| formula | space group | theory | volume [Å3/atom] | measured |
|---|---|---|---|---|
| RbSbTe2 | R3m, rhombohedral | HSE | 37.4 | - |
| IrNi7 | Fm-3m, cubic | PET-OMat-S (machine-learned potential) | 11.4 | - |
| MgLaCu2Al | I-4m2, tetragonal | PET-OMat-S (machine-learned potential) | 20.0 | - |
| La2CuGe | Fm-3m | MS2 | 24.7 | - |
| CaCN2 | P63/mmc | r²SCAN | 14.5 | CaCN2 (R-3m): volume = 14.54 Å³/atom (diffraction) |
| NbHfCN | R3m, rhombohedral | TM | 11.4 | - |
| Hf4GaPbAs6 | I-42m, tetragonal | PET-OMat-S (machine-learned potential) | 20.0 | - |
| V2WSi6 | C222, orthorhombic | PET-MAD-S 1.6 (machine-learned potential) | 12.7 | - |